At the LDA level, cooperite (platinous sulfide) shows a V/N of 17.9 Å³ per atom. Measurements on it find a volume of 18.36 Å³/atom (diffraction).
According to OFR2, Pb2Pd (I4/mcm, no. 140) has an a-axis length of 6.863 angstrom and a lattice parameter c of 5.870 angstrom. When Pb2Pd (I4/mcm) is measured, a = 6.849, c = 5.833 Å (CuAl2 type, X-ray diffraction).
At the PBE0 level, rock-salt lanthanum monotelluride (Fm-3m, no. 225) shows an a-axis length of 6.455 angstrom. Experiment gives it a = 6.41 Å (rock-salt).
At the BEEF-vdW level, 1T-PtS2 (P-3m1) (remark: without LO-TO splitting) shows a maximum zone-center phonon frequency (no LO-TO splitting) of 319 cm^-1. Measurements on PtS2 (P-3m1) find a highest zone-centre phonon of 343 cm⁻¹ (film, Raman).
According to revPBE, Fe2SiO4 (Pnma) (remark: in its own antiferromagnetic order) has a magnetization M of 0.00 μB per atom.
According to vdW-DF-cx, barium manganese trioxide (P6_3mc, no. 186) has a calculated bandgap of 1.72 eV.
According to r²SCAN-L, gallium(III) antimonide-I has a calculated bandgap of 0.18 eV. In the lab, GaSb (F-43m) shows a band gap of 0.7 eV (cubic, 300 K).
According to BLYP, monoclinic copper germanium sulphide (Cc, no. 9) has an a-axis length of 6.643 angstrom, a b-axis lattice constant of 11.572 angstrom, a lattice parameter c of 6.697 angstrom and a lattice parameter β of 109.25 degrees. In the lab, Cu2GeS3 (Cc) shows a = 6.439, b = 11.307, c = 6.42 Å (polycrystal, powder XRD, on the paper's own axes).
At the r²SCAN+D3 level, Li3N (P6/mmm) shows a V/N of 10.6 Å³ per atom. Experimentally, it has a volume of 11.36 Å³/atom (diffraction).
According to r²SCAN+rVV10, Reuss's bound, as under hydrostatic pressure, otavite (cadmium(II) carbonate) has an incompressibility of 104 GPa. In the lab, it shows a bulk modulus of 97 GPa.
At the HSEsol level, terbium indate (P6_3cm, no. 185) (remark: 4f levels left out) shows a calculated bandgap of 3.56 eV.
According to r²SCAN0, C15 Laves phase TaV2 has a Ta spin moment of 0.54 μ_B and a V spin moment of 0.97 μ_B.
At the G₀W₀@r²SCAN, plus r²SCAN's shift by spin-orbit coupling level, CsSbSe2 (P21/c) (on the r2SCAN+rVV10 structure) shows a calculated bandgap of 2.33 eV.
At the PBE+D3 level, β-sodium ferrite shows a Fe spin moment of 3.21 μ_B. In experiments on NaFeO2 (Pna21), the ordered moment is 4.2 μB (β, for Fe, 290 K).
At the vdW-DF-cx level, hcp elemental cadmium shows an incompressibility of 56 GPa. Experimentally, it has a bulk modulus of 47 GPa.
According to G₀W₀@r²SCAN, α-Al2O3 (R-3c) (on the r2SCAN structure) has a calculated minimum vertical gap between the valence and conduction bands of 9.72 eV. Measurements on it find a band gap of 8.7 eV (α, single crystal).
At the MS2 level, hexagonal close-packed thulium shows an isotropic shear modulus of 33.6 GPa, an aggregate Young's modulus of 81.7 GPa, a ν (polycrystalline) of 0.217, a c11 of 93.4 GPa, a c12 of 26.5 GPa and a c13 of 24.1 GPa. In experiments on it, the shear modulus is 30.5 GPa (hcp, 300 K), the Young's modulus is 74 GPa (hcp, 300 K), the Poisson's ratio is 0.217 (hcp), the C11 is 92.5 GPa (ultrasonic velocities at room temperature) and the C12 is 33.5 GPa (ultrasonic velocities at room temperature).
At the OFR2 level, C2CeNi (Amm2, no. 38) shows an isotropic shear modulus of 65.9 GPa, an aggregate Young's modulus of 174 GPa, a ν (polycrystalline) of 0.322, a c11 of 206 GPa, a c12 of 77.6 GPa and a c13 of 113 GPa.
At the revPBE level, Rb4Ge(P2S6)2 (C2/c) (remark: it relaxed far from the starting structure) shows an E_f of -0.67 eV/atom.
At the evGW0 level, Cl7Nb3Se5 (P2_1/m, no. 11) (lattice parameters and atomic positions from r2SCAN+rVV10) shows a calculated bandgap of 2.44 eV. Measurements on Cl7Nb3Se5 (P21/m) find a band gap of 1.49 eV (monoclinic, 300 K).
According to RPBE, rock-salt uranium(III) nitride has a U spin moment of 1.15 μ_B. When UN (Fm-3m) is measured, the ordered moment is 0.75 μB (NaCl type, for U, 0 K, neutron diffraction).
At the rev-vdW-DF2 level, pentatitanium trisilicide (P6_3/mcm, no. 193) shows a c33 of 273 GPa, a c44 of 92.8 GPa and a c66 of 84.7 GPa. As measured, it has a C33 of 268 GPa (hexagonal Ti5Si3, 298 K), a C44 of 93 GPa (hexagonal Ti5Si3, 298 K) and a C66 of 89.3 GPa (single crystal, rectangular parallelepiped resonance).
According to HSE06 with spin-orbit coupling, mixed-valence perovskite AuCl3Cs (lattice parameters and atomic positions from r2SCAN+rVV10) has a calculated bandgap of 0.97 eV.
According to r²SCANh, n = 2 Ruddlesden–Popper O7Sr3Ti2 (structure relaxed at the r²SCAN level) has a calculated bandgap of 3.18 eV. Measurements on it find a band gap of 3.44 eV (powder, 295 K, diffuse reflectance).
At the vdW-DF-cx level, CsCl-type IrSc shows a V/N of 16.3 Å³ per atom. As measured, it has a volume of 16.48 Å³/atom (diffraction).
According to optB86b-vdW, chalcopyrite copper aluminium ditelluride has an E_f of -0.31 eV/atom.
At the PBE level, CInTi2 (P6_3/mmc, no. 194) shows an isotropic shear modulus of 97.4 GPa, an aggregate Young's modulus of 233 GPa, a ν (polycrystalline) of 0.196, a c11 of 284 GPa, a c12 of 66.1 GPa and a c13 of 52.8 GPa.
At the revPBE+D3 level, rock-salt YbSe (Fm-3m) shows an E_f of -2.04 eV/atom. Measurements on YbSe (Fm-3m) find a formation enthalpy of -443.9 kJ/mol, or -2.3 eV/atom (298 K, mean of second and third law, EuSe thermal functions used, Knudsen weight loss).
At the BLYP level, HfMo2 (Fd-3m, no. 227) shows an E_f of -0.17 eV/atom. In the lab, it shows a formation enthalpy of -19.2 kJ/mol (powder, high-temperature direct synthesis calorimetry).
At the PBE level, SrFe2As2 (I4/mmm) shows an E_f of -0.56 eV/atom.
At the SCAN level, zinc-blende CuCl (F-43m) shows a c33 of 63.1 GPa, a c44 of 14.4 GPa and a c66 of 14.4 GPa. In experiments on it, the C44 is 13.6 GPa (single crystal, 300 K).
At the PBE+D3 level, dicalcium cuprate (Immm, no. 71) shows a Cu spin moment of 0.26 μ_B. As measured, it has an ordered moment of 0.1 μB (for Cu, approximate value).